{"formula": "WMoTe4", "sg": "Pmma", "case": "-1% uniaxial strain along [001]", "xc": "rVV10", "remark": "without LO-TO splitting", "highest Γ-point phonon frequency [cm-1]": 266}
{"formula": "ScInN₂", "sg": "No. 166", "xc": "DFT (PBE)", "remark": "without LO-TO splitting", "highest Γ-point phonon frequency [cm-1]": 563}
{"formula": "CrSi2", "sg": "P6422", "xc": "DFT (PBE)", "remark": "without LO-TO splitting", "highest Γ-point phonon frequency [cm-1]": 466, "lab value": "highest zone-centre phonon = 456 cm⁻¹ (single crystal, 295 K, circularly polarised Raman)"}
{"formula": "Mg₂TiGeO₆", "sg": "No. 146", "xc": "MACE-MPA-0+D3(BJ) (machine-learned potential)", "remark": "without LO-TO splitting", "highest Γ-point phonon frequency [cm-1]": 701}
{"formula": "BaCuZrO₄", "sg": "No. 107", "xc": "MACE-MPA-0 (machine-learned potential)", "remark": "without LO-TO splitting", "highest Γ-point phonon frequency [cm-1]": 583}
{"formula": "AgTaO3", "sg": "R-3c", "case": "-0.75% uniaxial strain along [0001]", "xc": "DFT (PBEsol)", "remark": "without LO-TO splitting", "highest Γ-point phonon frequency [cm-1]": 907}
{"formula": "LiGaTe₂ (lithium gallium telluride)", "sg": "No. 160", "xc": "PET-OMat-S (machine-learned potential)", "remark": "without LO-TO splitting", "highest Γ-point phonon frequency [cm-1]": 374, "lab value": "LiGaTe2 (I-42d): highest zone-centre phonon = 340 cm⁻¹ (Raman and infrared spectra)"}
{"formula": "HfGeSi2O8", "sg": "Pmmm", "xc": "DFT (PBEsol)", "remark": "without LO-TO splitting", "highest Γ-point phonon frequency [cm-1]": 928}
{"formula": "MgGaAlSe₄", "sg": "No. 82", "case": "4 GPa", "xc": "r2SCAN+D4", "remark": "without LO-TO splitting", "highest Γ-point phonon frequency [cm-1]": 400}
{"formula": "In₄Se₃S", "sg": "No. 156", "xc": "PBE+D3(BJ)", "remark": "without LO-TO splitting", "highest Γ-point phonon frequency [cm-1]": 262}
{"formula": "CoAl3", "sg": "P4/mmm", "case": "+1.2% uniaxial strain along [100]", "xc": "EAM (force field)", "remark": "without LO-TO splitting", "highest Γ-point phonon frequency [cm-1]": 299}
{"formula": "Sr₄GeSeTe₄", "sg": "No. 160", "xc": "MACE-MPA-0 (machine-learned potential)", "remark": "without LO-TO splitting", "highest Γ-point phonon frequency [cm-1]": 162}